r2SCAN+rVV10 gives NaTl3Cl4 (R3m) a magnetic moment of 0.00 μB/atom.
r²SCAN gives NaSmW2O8 (I-4) a bulk modulus of 82 GPa.
Boltzmann equation in PET-OMat, on a structure that the potential relaxed and DFT didn't gives MgInTeI (R3m) (temperature: 300) a mean width of the phonons, as a share of their frequency, at 300 K by the Boltzmann equation in a learned potential of 10.00 %.
phonons at Γ and the response to a field (r2SCAN) gives ilmenite-type ZnGeO3 (temperature: 300, bands: hse06, carriers: electrons, doping: 19) a static permittivity, as AMSET was given it of 14.1 and a polar phonon's effective energy of 67 meV.
r2SCAN+rVV10 predicts that a (210)-oriented surface of Cs3BiTe3 (P2_13) (remark: perhaps lowered by a distortion) has a surface energy of 0.25 J/m2.
r²SCAN predicts that a (111)-oriented surface of Hf6InSb (Pm-3) has a surface energy of 1.63 J/m2.
phonons at Γ and the response to a field (r2SCAN+rVV10) gives ordered Mg0.5Cd0.5Te2 (R-3) (temperature: 900, bands: hse06, carriers: electrons, doping: 19) a static permittivity, as AMSET was given it of 16.5 and a polar phonon's effective energy of 17 meV.
strained cells' levels (r2SCAN, without spin-orbit coupling) predicts that zinc-blende GaN (temperature: 300, bands: hse06, carriers: holes, doping: 19) has a holes' deformation potential of 1.8 eV.
time-dependent LDA gives ReRuOs (Ama2) a main peak of electron energy loss by TDDFT of 30.2 eV.
r2SCAN, from the optical spectrum gives Ti3O2NF3 (Cmmm) a plasma energy of the free electrons of 3.77 eV.
r2SCAN+rVV10 predicts that ZnSb2 (I-42d) has a shear modulus of 19 GPa and a Young's modulus of 50 GPa.
r2SCAN's bands fitted to HSE06's (with spin-orbit coupling) gives AgAuAs2Te2 (P-1) a band gap of the bands used, in HSE06 with spin-orbit coupling of 0.50 eV.
r²SCAN predicts that a (001)-oriented surface of Cd2SiAs4 (I-4) (remark: perhaps lowered by a distortion) has a surface energy of 0.28 J/m2.
r²SCAN gives CaNi2CuZn2 (Cmmm) a resistivity at 300 K of 11.0 μΩ cm.
the Bethe-Salpeter equation for an X-ray absorption spectrum (on r2SCAN's bands) gives (NO)(BF4) (Pnma) a cross-section at the first peak of the N K edge by the Bethe-Salpeter equation of 16.88 Mb.
isotropic Eliashberg theory in r2SCAN gives Li3CaB6C6 (P-31m) a superconducting temperature by isotropic Eliashberg theory of 30.3 K.
r2SCAN+rVV10 predicts that RaHfSe3 (C2/m) has a formation energy of -1.89 eV/atom.
HSE predicts that CuZn2Au3Si2Te8 (P2) has a formation energy of -0.20 eV/atom.
r²SCAN gives RbAg3Sc2Te5 (Cmcm) a volume of 29.4 Å³/atom.
r2SCAN, from the elastic constants gives Mg2Be4CO4 (I4/mmm) a longitudinal sound speed of a polycrystal of 9.88 km/s, a shear sound speed of a polycrystal of 6.24 km/s and a Debye temperature from the elastic constants of 983 K.
perturbation theory (r2SCAN) gives MgZnTe3 (Pnma) (temperature: 600, bands: hse06, carriers: electrons, doping: 19) an electronic permittivity, as AMSET was given it of 8.7.
r²SCAN gives TiRuBeSn (F-43m) a volume of 14.7 Å³/atom.
r²SCAN predicts that a (10-10)-oriented surface of Cr9C7N2 (P-6m2) (spin-paired calculation) has a surface energy of 3.55 J/m2.
r2SCAN+rVV10 gives Hg2Sn17 (Fd-3m) a bulk modulus of 41 GPa.
HSE06+D3 gives Ru2OCl6 (C2/m) a computed least direct gap of 1.24 eV, a density of 3.82 g/cm³ and an energy above competing phases of 73 meV/atom.
r²SCAN gives U2V2C3 (C2/m) a bulk modulus of 185 GPa.
r²SCAN gives rock-salt CdS (Fm-3m) a density of 5.92 g/cm³ and a cohesive energy of 2.74 eV/atom. When CdS (P63mc) is measured, the cohesive energy is 2.84 eV per atom (heats of formation). When CdS (hexagonal, P63mc) is measured, the density is 4.83 g/cm³ (293 K).
r²SCAN predicts that BiAlSiS4 (Ccce) has a formation energy of -0.71 eV/atom.
r²SCAN gives YSc2Zr2N5 (C2/m) (spin-orbit: if heavy) a logarithmic mean energy of the phonons that couple of 41.0 meV, a London penetration depth without defects in r2SCAN, with any correction for spin-orbit coupling of 43 nm, a coherence length without defects in r2SCAN, with any correction for spin-orbit coupling of 1296 nm and a product of λ and the phonons' mean square energy in r2SCAN, with any correction for spin-orbit coupling of 870 meV².
r2SCAN with the gap of HSE06, with independent particles predicts that SrMg3SnN4 (P4_2/m) (gap: HSE06, wavelength: 193, period: 100, width: 30, height: 150) has a film's refractive index n at 193 nm of 2.22 and a film's extinction coefficient k at 193 nm of 1.06.
r2SCAN, from the optical spectrum predicts that MgHg2 (P6_222) has a plasma energy of the free electrons of 5.51 eV.
Boltzmann equation in r2SCAN predicts that ZnSnP2 (Pna2_1) (temperature: 300) has a mean lattice thermal conductivity in r2SCAN at 300 K of 36.8 W/(m K), a lattice thermal conductivity in its worst direction at 300 K by the Boltzmann equation in r2SCAN of 35.93 W/(m K), a ratio of the best direction's lattice thermal conductivity to the worst's at 300 K by the Boltzmann equation in r2SCAN of 1.05, a mean width of the phonons, as a share of their frequency, at 300 K by the Boltzmann equation in r2SCAN of 0.34 % and a share of the lattice thermal conductivity that is tunnelling between modes at 300 K by the Boltzmann equation in r2SCAN of 0.36 %. Measurements on ZnSnP2 (I-42d) find a thermal conductivity of 4.2 W/(m K) (polycrystal, 300 K, flash thermal diffusivity).